Simulation summary

Crystal & Space group & Case & Theory & Remark & Calculated direct band gap [eV] & experiment \\
\hline
Cs2PtCl6 & Fm-3m & +0.75% uniaxial strain along [001] & HSEsol & - & 3.422 & unstrained Cs2PtCl6 (Fm-3m): optical gap = 2.16 eV (powder) \\
Ca2AsH & P4/mmm & - & HSE06+SOC & doubtful: the step to a band edge, which was taken from another method's bands, may not hold here & 1.041 & - \\
HfSnSi$_2$O$_8$ & I-4m2 & uniaxially strained by -1.5% along [001], zero transverse strain & HSE06@PBE & - & 4.976 & - \\
HfPt$_3$Se$_8$ & - & isolated sheet, biaxially strained in plane by +0.8% & DFT (PBE) & - & 0.976 & - \\
MgO & F-43m & - & r2SCAN meta-GGA & - & 4.337 & MgO (Fm-3m): band gap = 7.77 eV \\
InP & R-3m & - & HSE06@PBE & - & 1.156 & InP (F-43m): band gap = 1.3 eV (p-type) \\
beta-Si$_3$N$_4$ & P6$_3$/m & biaxial ε$_∥$ = -0.75%, (0001) plane & HSE06@PBE & - & 5.898 & unstrained Si3N4 (c (cubic), Fd-3m): band gap = 4.8 eV \\
Ca2HfSnO6 & Amm2 & - & r²SCANh & - & 4.471 & - \\
C$_3$Si$_2$ & R3m & biaxial ε$_∥$ = +0.5%, (0001) plane & GFN1-xTB (tight binding) & - & 1.402 & - \\
Cd$_2$Zr$_2$P$_3$Cl$_3$ & C2/m & - & HSE06@PBE & - & 1.629 & - \\
ordered W$_{0.5}$Mo$_{0.5}$Se$_2$ & P-3m1 & biaxial ε$_∥$ = +3%, (0001) plane & PBE0@PBE & - & 2.304 & unstrained W0.5Mo0.5Se2 (alloy, P63/mmc): smallest direct gap = 1.56 eV (optical absorption at room temperature) \\
ordered Hf$_{0.5}$Zr$_{0.5}$S$_{1.5}$Se$_{0.5}$ & P3m1 & - & DFT-LDA & - & 1.143 & - \\
ordered In$_{0.5}$Ga$_{0.5}$Se & - & isolated sheet & HSE06 hybrid DFT & - & 2.314 & - \\
monoclinic ZrO$_2$ & - & - & HSE06@PBE & - & 5.610 & smallest direct gap = 5.3 eV (monoclinic, electron energy loss spectroscopy) \\
AgInBr$_2$ & P-3m1 & - & DFT (PBE) & - & 1.703 & - \\
SnGeO2 & P4/nmm & - & HSE06@PBE & - & 2.668 & - \\
BaSnS2 & P21/c & +1% uniaxial strain along [010] & HSE06@PBE & - & 2.345 & unstrained BaSnS2 (monoclinic, P21/c): band gap = 2.4 eV \\
Nb2Se5 & Pbam & - & HSE06 hybrid DFT & - & 0.504 & - \\
CdZnF4 & Cmmm & - & rSCAN & - & 3.772 & - \\
ordered Na$_{1.5}$Li$_{1.5}$Bi & P3m1 & - & RPBE & doubtful: the gap is so narrow that the bands may be crossed or inverted & 0.022 & - \\
BiSbGa2Te6 & - & sheet & GLLB-SC & - & 1.064 & - \\
Re$_3$Te$_2$Se$_2$Br & - & isolated sheet, biaxially strained in plane by +1.5% & DFT (PBE) & - & 1.126 & - \\
ordered Mg$_{0.5}$Zn$_{0.5}$O & Cm & - & HSE06@PBE & - & 3.728 & Mg0.5Zn0.5O (alloy, P63mc): band gap = 4.5 eV (film) \\
B$_6$N$_5$P & P-62m & - & rSCAN & - & 1.493 & - \\